DFT results

crystal	space group	case	experimental value	method	remark	result
H3Se2	P1	-	-	B3LYP	-	computed direct band gap 4.411 eV
FeMnPtAu5	Pmm2	-	-	PET-OMat-S (machine-learned potential)	-	Hill shear modulus 24.82 GPa; Hill Young's modulus EH 70.13 GPa; Poisson's ratio (Voigt–Reuss–Hill average) 0.413; longitudinal sound velocity vl (polycrystalline) 3.222 km/s; transverse sound velocity vt of the polycrystalline aggregate 1.241 km/s; elastic Debye temperature θD 164.2 K
Si5C2Sn3	Cm	at 5 GPa	-	PBEsol	-	computed electronic band gap 0.00 eV
CO	Pnma	-	-	r²SCAN+D3(BJ)	-	average volume per atom 19.8 Å³/atom
La3RuSn	Pm-3m	at 2 GPa	-	SCAN	-	DOS within ~0.2 eV of EF 0.504 states/eV per atom
Ta5Mn4Ni	P4/mmm	+3% biaxial strain in the (001) plane	-	HSE06	-	average volume per atom 14.7 Å³/atom
SrGaTaO5	C2/c	-0.75% uniaxial strain along [010]	-	r2SCAN	-	directional harmonic mean hole mass ⟨1/mh*⟩⁻¹ 2.610 m0; ΔE vs. the undeformed cell 0.548 meV/atom; axial stress under uniaxial loading (tensile positive) -1.562 GPa
CdPtF6	P-31c	-	-	SevenNet-0 (machine-learned potential)	without LO-TO splitting	top zone-centre optical mode 586 cm^-1
CdZnSe2	Pmc21	-	-	LDA	-	directional harmonic mean hole mass ⟨1/mh*⟩⁻¹ 0.170 m0
Co2Ni9As	P4/mmm	-2.4% biaxial strain in the (001) plane	-	CHGNet 0.3.0 (machine-learned potential)	-	ΔE vs. the undeformed cell 5.732 meV/atom; mean in-plane stress σ∥ (positive = tensile) -3.685 GPa
CsTlLi2Br4	I-42m	-	-	LDA	doubtful	average volume per atom 29.5 Å³/atom
Mg2Ga6N	Fm-3m	-	-	PET-MAD-S 1.6 (machine-learned potential)	without LO-TO splitting	top zone-centre optical mode 206 cm^-1
WCo3Si5	I-4m2	+0.8% biaxial strain in the (001) plane	-	PET-MAD-S 1.6 (machine-learned potential)	-	average volume per atom 13.3 Å³/atom
MgCo4Zn3	P4/mmm	-	-	HSE06	-	average volume per atom 13.4 Å³/atom
Zn6SSe2Te3	Pm	-1.5% biaxial strain in the (001) plane	-	PET-OMat-S (machine-learned potential)	-	ΔE vs. the undeformed cell 3.932 meV/atom; mean in-plane stress σ∥ (positive = tensile) -1.670 GPa
LiClF	I4/mmm	-	-	PBEsol	-	mass density 2.347 g/cm3; average nearest-neighbor distance ⟨dNN⟩ 1.925 Å; a-axis lattice constant 3.121 Å; unit-cell parameter c 17.84 Å; average nearest-neighbor distance at the 5-coordinate Li site 2.142 Å
cubic perovskite SrSiO3	-	-	-	WC	-	CBM effective mass 0.33 m0
PdAgCuO4	Imma	-0.5% biaxial strain in the (001) plane	-	r2SCAN	-	computed electronic band gap 0.00 eV
AgBaCoH6	F-43m	on the lattice of NaBaCoH6	-	M05	-	computed electronic band gap 4.71 eV
SeO2	P42/mbc	-3.6% uniaxial strain along [100], other dimensions held	-	vdW-DF3-opt1	-	computed direct band gap 3.694 eV
TiCu2Al	Fm-3m	-2.4% biaxial strain in the (111) plane	-	MACE-MPA-0 (machine-learned potential)	-	ΔE vs. the undeformed cell 17.06 meV/atom; mean in-plane stress σ∥ (positive = tensile) -8.603 GPa
AuRhO2	P63/mmc	-	-	PBEsol	-	single-crystal elastic constant C33 365.4 GPa; single-crystal elastic constant C44 29.97 GPa; Poisson's ratio (Voigt–Reuss–Hill average) 0.384; longitudinal sound velocity vl (polycrystalline) 4.796 km/s; transverse sound velocity vt of the polycrystalline aggregate 2.079 km/s; elastic Debye temperature θD 299.8 K
Mg3Hg5S8	R3m	at 3 GPa	-	HSE06	-	a-axis lattice constant 4.068 Å; unit-cell parameter c 79.11 Å; mass density 5.854 g/cm3; average nearest-neighbor distance ⟨dNN⟩ 2.464 Å; shortest Hg nearest-neighbour distance 2.513 Å; maximum first-shell bond length around mercury 2.528 Å
MnIr3Al2	P-3m1	-	-	PBEsol	-	DOS within ~0.2 eV of EF 0.362 states/eV per atom; spin polarization P close to the Fermi level 86.66 %; Hill shear modulus 120.7 GPa; Hill Young's modulus EH 312.0 GPa; single-crystal elastic constant C11 432.8 GPa; single-crystal elastic constant C12 176.6 GPa
K2AgAuTe2	C2/m	-	-	EV93	-	directional harmonic mean hole mass ⟨1/mh*⟩⁻¹ 0.778 m0
NiAs-type NbS	P63/mmc	at 5 GPa	NbS (P63/mmc) at ambient pressure: volume = 15.42 Å³/atom (diffraction)	PBEsol	-	average volume per atom 14.8 Å³/atom
Ca3AlN3	Cmcm	on the lattice of Ca3MnN3	-	r2SCAN	-	computed direct band gap 0.882 eV
InGa3P2Sb2	Cmm2	-	-	PBEsol	-	lowest zone-centre optic mode frequency (negative when imaginary) 52.12 cm^-1
CaMg5ZnCu	C2	-	-	LDA	-	DOS within ~0.4 eV of EF 0.466 states/eV per atom
BiTe2Br4	P-1	-	-	LDA	-	E_form -0.70 eV/atom
Ga4Al4Te3SeS4	P3m1	-4.5% uniaxial strain along [11-20], other dimensions held	-	r²SCAN+D3(BJ)	-	ΔE vs. the undeformed cell 18.23 meV/atom; axial stress under uniaxial loading (tensile positive) -5.286 GPa
V3NbFe2	P4/mmm	-	-	LDA	-	DOS within ~0.2 eV of EF 1.364 states/eV per atom; spin polarization P close to the Fermi level 25.81 %; maximum atom-resolved spin moment 0.625 Bohr magnetons